Calculated properties

DFT-r2SCAN run on Nb3Re2N6 (P-6m2) finished: calculated band gap = 0.00 eV
DFT-HSE06 run on silicon carbide (SiC) (Pm-3n) finished: calculated band gap = 2.85 eV; vs measured: SiC (α (hexagonal), P63mc): band gap 3.1 eV
r2SCAN+rVV10 run on Sr3Bi2Se6 (R-3m) finished: calculated band gap = 0.95 eV
G0W0 with spin-orbit coupling run on SrBeBiH (P63mc) finished: calculated band gap = 1.19 eV
DFT-HSE06 run on Sr3Sn2Se5 (C2/m) finished: calculated band gap = 1.54 eV
DFT-r2SCAN run on Co2TiSi (P63/mmc) finished: calculated band gap = 0.00 eV
DFT-HSE06 run on Ba4Eu4Zn3PtO15 (P63mc) finished: calculated band gap = 1.98 eV
DFT-HSE06 run on TeO3 (Pnma) finished: calculated band gap = 2.93 eV; vs measured: TeO3 (R-3c): optical gap 3.1 eV (at an unstated temperature, by diffuse reflectance)
an optimally tuned hybrid with spin-orbit coupling run on aluminum antimonide (AlSb) finished: calculated band gap = 1.66 eV; vs measured: band gap 1.58 eV (zincblende, 300 K)
DFT-HSE06 run on BaSrCa5Bi2SiO6 (Amm2) finished: calculated band gap = 1.43 eV
DFT-HSE06 run on K2SiAs2 (Ibam) finished: calculated band gap = 1.72 eV
DFT-HSE06 run on Cs(H2S)(SeH) (Cm) finished: calculated band gap = 4.09 eV
DFT-HSE06 run on Mg2MnN2 (I4/mmm) finished: calculated band gap = 0.40 eV
DFT-HSE06 run on LiAlSi2As4 (P-42c) finished: calculated band gap = 1.09 eV
DFT-HSE06 run on GdBi18Sb5Se36 (Pm) finished: calculated band gap = 1.31 eV
an optimally tuned hybrid with spin-orbit coupling run on K2VSbSe2S3 (P21/m) finished: calculated band gap = 2.95 eV
DFT-HSE06 run on Ba4SiTe2 (I-42d) finished: calculated band gap = 1.02 eV
DFT-r2SCAN run on Na2Ta7Nb2C9 (I4/mmm) finished: calculated band gap = 0.00 eV
DD-RSH-CAM with spin-orbit coupling run on tungsten tetrafluoride (WF4) (Immm) finished: calculated band gap = 3.95 eV
DFT-r2SCAN run on BiTa3Sb2O12 (C2/c) finished: calculated band gap = 2.88 eV
DFT-HSE06 run on aluminum fluoride (AlF3) (Fd-3m) finished: calculated band gap = 10.38 eV; vs measured: AlF3 (R-3c): band gap 11.0 eV (approximate value)
r2SCAN+rVV10 run on Li9Sr2Cu19 (P-3m1) finished: calculated band gap = 0.00 eV
DFT-HSE06 run on Ca2Gd3Bi3TeO13 (C2/m) finished: calculated band gap = 2.43 eV
r2SCAN+rVV10 run on GaAsSe3 (P3m1) finished: calculated band gap = 0.54 eV